Calculations on the (010) surface of BaSrZn2O2S2 in Amm2 (7.7 Å film) with HSEsol yield an electron affinity of 2.15 eV.

With DFT-LDA, we obtain for a neutral vacancy on the S sublattice (site 1 of 3) in ordered GaSe0.25S0.75 in P3m1 (referenced to the elemental phases, 32 atoms per supercell, biaxial ε∥ = -0.8% in (0001)) (remark: doubtful: it includes the strain energy of another functional's geometry) a defect formation energy of 3.26 eV.

With HSE06 hybrid DFT, we obtain for a (0001)-oriented film of Bi (thickness ≈ 8 Å, Sb substituted for the outermost Bi) a work function of 5.00 eV.

With r2SCAN meta-GGA, we obtain for the (11-20) facet of wurtzite HgSe (t_film = 6.6 Å) a mean distance to the nearest neighbour of 2.620 Å, a distance between the film's outermost nuclei of 4.667 Å and a shortest distance between two atoms of 2.585 Å.

Calculations on the (100) surface of FeB-type TiSi in Pnma (13.1 Å film) with PW91 yield a density of states within about 0.2 eV of the Fermi level of 0.528 states/eV per atom.

With SevenNet-l3i5 (machine-learned potential), we obtain for a neutral vacancy on the Al sublattice (site 1 of 3) in Al3AsGa2Sb4 in Cm (30-atom supercell, referenced to the pure elements) a defect formation energy of 1.33 eV.

With DFT (PBEsol), we obtain for a Ga atom occupying a Si lattice site in tetragonal Pt2Si (sublattice concentration 1/8) a lattice constant a of 4.042 Å, a lattice constant c of 5.636 Å, a mean distance from the doped site to its 8 nearest neighbours of 2.511 Å and a change in volume per atom of 0.348 %.

Calculations on the (110) facet of zinc blende BP in F-43m (t_film = 20.9 Å) with vdW-DF-C09 (remark: doubtful: it includes the strain energy of another functional's geometry) yield a surface energy of 2.41 J/m².

Calculations on the (10-10) facet of hcp La (t_film = 12.7 Å) with DFT (PBE) yield a density of states within about 0.2 eV of the Fermi level of 1.876 states/eV per atom.

Calculations on the (0001) facet of O2Sn in P3_121 (t_film = 8.5 Å) with r2SCAN meta-GGA yield an ionization potential of 7.72 eV. In experiments on O2Sn (rutile, P42/mnm), the ionisation energy is 8.5 eV.

Calculations on the (110) surface of W5Re2 in C2/m (12.9 Å film) with DFT (PBEsol) yield a work function of 4.76 eV.

Calculations on the (11-20) facet of AlCu2GaO4 in P-3m1 (t_film = 7.3 Å) with HSE06 hybrid DFT yield an electron affinity of 3.17 eV.

Calculations on a Sn atom occupying an In lattice site in AlGaInO6Y in R3 (sublattice concentration 1/4) with DFT (PBEsol) yield a lattice constant a of 5.290 Å, a lattice constant c of 13.26 Å, a mean distance from the doped site to its 6 nearest neighbours of 2.241 Å and a change in volume per atom of 0.335 %.

Calculations on an isolated sheet of ordered In0.5Ga0.5Se in P3m1 (1 ML) with HSE06@PBE (remark: doubtful) yield an electron affinity of 3.96 eV.

With HSEsol, we obtain for a (001) film of SiO2 (about 9 Å thick, with Se for the outermost O) an electron affinity of 3.75 eV.

With LDA (VWN), we obtain for the (10-10) facet of α-Mg (t_film = 22.0 Å) a calculated band gap of 0.00 eV. As measured, bulk Mg (hex, P63/mmc) has a band gap of 0 eV (a metal, no gap).